Calculated properties

Crystal & Space group & Case & Functional & Remark & Result & experiment \\
\hline
SnSi$_{3}$Ge$_{6}$ & Cm, monoclinic & - & PET-OMAD-S (machine-learned potential) & - & shear modulus (Hill average) 39.10 GPa; Young's modulus (Hill average) 98.17 GPa; highest zone-centre vibration of the computed cell 386.4 cm⁻¹; energy of mixing from SnGe9 and SnSi9 in the Imm2 structure 12.66 meV/atom; Poisson's ratio (Hill average) 0.255; Vickers hardness (empirical estimate) 5.905 GPa & - \\
BeZnS$_{2}$ & P$\bar{4}$m2, tetragonal & -3% (001) biaxial strain & WC & - & energy relative to the unstrained cell 12.71 meV/atom; mean in-plane stress, positive in tension -4.117 GPa & - \\
ReCrB$_{2}$ & Amm2, orthorhombic & - & HSE06 hybrid DFT & - & volume 9 Å³/atom & - \\
InB3N4 & P-4m2 & - & GFN1-xTB (tight binding) & - & volume 8 Å³/atom & - \\
RuSn$_{2}$ & I4/mcm, tetragonal & - & SevenNet-l3i5 (machine-learned potential) & - & volume 20 Å³/atom & volume = 19.37 Å³/atom (diffraction) \\
B$_{4}$PAs$_{2}$Sb & Pmm2, orthorhombic & +1% (100) biaxial strain & GFN1-xTB (tight binding) & - & volume 14 Å³/atom & - \\
Hf$_{4}$LiCu & Cmmm, orthorhombic & - & DFT (PBEsol) & - & lowest optical phonon at the zone centre (negative if imaginary) 110.1 cm⁻¹ & - \\
SrMg$_{2}$Si$_{2}$ & I4/mmm, tetragonal & - & SevenNet-l3i5 (machine-learned potential) & - & lowest optical phonon at the zone centre (negative if imaginary) 93.64 cm⁻¹ & - \\
Ca$_{2}$PBr & R$\bar{3}$m, rhombohedral & with the lattice vectors of Ca$_{2}$PI & PET-OMAD-S (machine-learned potential) & - & shear modulus (Hill average) 14.02 GPa; Young's modulus (Hill average) 35.47 GPa; elastic constant C11 60.49 GPa; elastic constant C12 15.87 GPa; elastic constant C13 8.79 GPa; elastic constant C33 42.83 GPa & - \\
MgY$_{2}$F$_{8}$ & C2/m, monoclinic & [010] axis strained by +3%, remaining dimensions unchanged & r2SCAN meta-GGA & - & energy relative to the unstrained cell 7.583 meV/atom; uniaxial stress, positive in tension 6.061 GPa & - \\
Sn2PtS3Te3 & P3m1 & - & r2SCAN meta-GGA & - & density of states within about 0.2 eV of the Fermi level 0.205 states/eV per atom & - \\
Zr$_{4}$Mo & C2/m, monoclinic & - & PET-OMAD-S (machine-learned potential) & - & shear modulus (Hill average) 24.91 GPa; Young's modulus (Hill average) 68.91 GPa; Poisson's ratio (Hill average) 0.383; longitudinal speed of sound in a polycrystal 4.184 km/s; transverse speed of sound in a polycrystal 1.821 km/s; elastic Debye temperature 224.2 K & - \\
CdSc$_{3}$N & Pm$\bar{3}$m, cubic & - & r2SCAN+rVV10 & - & formation energy -1.2 eV/atom & - \\
Cd4SnS5 & I4/mmm & - & MS0 & - & density of states within about 0.2 eV of the Fermi level 0.086 states/eV per atom & - \\
ZnPbSnSe$_{3}$ & P3m1, trigonal & - & r2SCAN meta-GGA & doubtful: it relaxed to a cell whose proportions differ from the given one's by over 8% & volume 27 Å³/atom & - \\
CdHgZn$_{4}$Se$_{2}$Te$_{4}$ & P2, monoclinic & - & HSE06 hybrid DFT & - & calculated band gap 0.7 eV & - \\
antiperovskite Sc$_{3}$InN & - & - & DFT-LDA & - & volume 17 Å³/atom & volume = 17.60 Å³/atom (diffraction) \\
YScV2O8 & I-4m2 & - & GAM & - & calculated band gap 2.6 eV & - \\
Cs$_{3}$RbTeHI & I4mm, tetragonal & - & HSE06 hybrid DFT & - & highest zone-centre vibration of the computed cell 607.7 cm⁻¹; energy of mixing from Cs4TeHI and Rb4TeHI in the I4mm structure 17.91 meV/atom & - \\
Mg6NPBi2 & Fm-3m & - & HSE06 hybrid DFT & - & calculated band gap 1.0 eV & - \\
Bi$_{3}$SbS$_{4}$Br$_{4}$ & P1, triclinic & -1.2% (100) biaxial strain & rVV10 & - & calculated band gap 1.2 eV & - \\
VIr2Ga & Fm-3m & - & PET-OMat-S (machine-learned potential) & - & lowest optical phonon at the zone centre (negative if imaginary) 44.17 cm⁻¹ & - \\
CaPdAuZn & R3m, rhombohedral & - & SOGGA & - & formation energy -0.5 eV/atom & - \\
Gd$_{2}$Si$_{2}$O$_{7}$ & C2/m, monoclinic & -0.75% (100) biaxial strain & mTASK & - & magnetic moment 1.3 μB/atom & - \\